Mg2ZnS2Te (No. 156), in the Mg2SnS2Te lattice / HSE03 / calculated smallest direct gap: 1.123 eV
CaPdP (No. 194), ε_biax = +1% in the (10-10) plane / PET-OMat-S (machine-learned potential) / energy relative to the unstrained cell: 1.064 meV/atom / mean in-plane stress, positive in tension: 0.817 GPa
CsCu2Br3 (Cmcm) / LDA / volume: 26.4 Å³/atom; vs experiment: volume 29.52 Å³/atom (diffraction)
IrCo2Ni (No. 139) / PET-OMat-S (machine-learned potential) / lowest optical phonon at the zone centre (negative if imaginary): 160.4 cm⁻¹
Y2H2BrI3 (No. 164), P-3m1-ordered, unlike-pair fraction 20% / HSE06+D3 / density: 5.123 g/cm³ / mean distance to the nearest neighbour: 2.664 Å / lattice constant a: 3.937 Å / lattice constant c: 30.92 Å
Mg2ZnSe2Te (Cmc21) / LAK / calculated band gap: 3.09 eV
Ni5AgIn9 (No. 157), +2% equibiaxial strain in (0001), other strain components zero / HSE06 (remark: doubtful) / energy relative to the unstrained cell: 10.11 meV/atom
C18H12ClN3O3 (No. 2) / rVV10 / lattice constant a: 5.690 Å / lattice constant b: 7.342 Å / lattice constant c: 17.99 Å / density: 1.604 g/cm³ / mean distance to the nearest neighbour: 1.206 Å / shortest distance from Cl to its first shell of neighbours: 1.765 Å; vs experiment: a = 5.882, b = 7.542, c = 18.054 Å (single crystal, 293 K, single-crystal X-ray diffraction, on the paper's own axes)
C5H8F4N2O (C2/c), +1.5% biaxial strain in the (001) plane / rVV10 / volume: 8.8 Å³/atom; vs experiment: unstrained C5H8F4N2O (C2/c): volume 9.04 Å³/atom (93 K, diffraction)
CsCl-type IrAl / OFR2 / volume: 13.4 Å³/atom
27H-SiC (P3m1), +1% biaxial strain in the (0001) plane, other dimensions held / MACE-MPA-0 (machine-learned potential) / energy relative to the unstrained cell: 3.827 meV/atom / mean in-plane stress, positive in tension: 5.708 GPa
ordered W0.25Mo0.75S1.5Se0.5 (No. 44), pressure: 2 GPa / r²SCAN+rVV10 / mean electron mass: 0.63 m_e
Mn3CoNi4 (No. 123) / PBEsol / density of states within about 0.2 eV of the Fermi level: 1.364 states/eV per atom / spin polarisation near the Fermi level: 10.79 % / largest spin moment on one atom: 1.742 μB
Zr4NiCu (No. 97) / EAM (force field) / volume: 17.9 Å³/atom
niobium(IV) oxide (NbO2) (No. 225) / PBEsol / energy of formation: -2.41 eV/atom; vs experiment: NbO2 (I41/a): formation enthalpy -790 kJ/mol
H-type La2Si2O7 (P-1), +0.75% uniaxial strain along [010] / PET-MAD-S 1.6 (machine-learned potential) / energy relative to the unstrained cell: 0.326 meV/atom / uniaxial stress, positive in tension: 1.042 GPa
MoZn (No. 139), ε_biax = -1% in the (100) plane / HSE06 / volume: 14.7 Å³/atom
C22H14N2 (No. 14), pressure: 6 GPa / HSE06+D3(BJ) (remark: without LO-TO splitting) / top optical phonon: 3592 cm-1
NbSnPt2S8 (No. 12) / rVV10 / volume: 20.8 Å³/atom
MnFeCo3Pt3 (P4mm) / MACE-MPA-0 (machine-learned potential) / volume: 13.4 Å³/atom
ZrMoNi2Si4 (No. 99) / vdW-DF3-opt2 / density of states within about 0.2 eV of the Fermi level: 0.714 states/eV per atom
Pb2CdSnS4 (No. 99) / PBEsol (remark: without LO-TO splitting) / top optical phonon: 257 cm-1
PtV2Te6 (No. 12) / LDA / density of states within about 0.2 eV of the Fermi level: 0.714 states/eV per atom
BaFeGeO6 (P312), on the lattice of BaRuGeO6 / PBEsol / calculated band gap: 0.00 eV
Cu2MnHfS4 (I-42m), -1% biaxial strain in the (010) plane / r²SCAN+rVV10 / hole mass (harmonic mean over directions): 1.417 m_e / largest spin moment on one atom: 4.321 μB
La2NiSb (No. 62), uniaxially strained by -2% along [001] / HSE06 / density of states within about 0.4 eV of the Fermi level: 0.596 states/eV per atom / energy relative to the unstrained cell: 1.683 meV/atom / uniaxial stress, positive in tension: -1.031 GPa
RbMgLiTe2 (No. 119) / PET-MAD-S 1.6 (machine-learned potential) / volume: 32.1 Å³/atom
ordered W0.5Mo0.5S1.5Se0.5, 2D slab, uniaxial strain εyy = +2%, y in-plane and ⊥ shortest lattice vector / PBEsol (remark: doubtful) / ionization energy: 5.92 eV
In2Al5N6As (No. 160) / PBEsol / volume: 13.2 Å³/atom
TiWCo5Pt (Pmm2) / HSE06 / lowest optical phonon at the zone centre (negative if imaginary): 115.1 cm⁻¹
InAl2Sb3 (Imm2), +1.5% shear strain between [010] and [100] / r2SCAN / hole mass (harmonic mean over directions): 0.166 m_e / energy relative to the unstrained cell: 0.436 meV/atom / shear stress: 0.298 GPa
In (I4/mmm), +2% uniaxial strain along [001] / HSE12 / calculated band gap: 0.00 eV; vs experiment: unstrained In (I4/mmm): band gap 0 eV (a metal, no gap)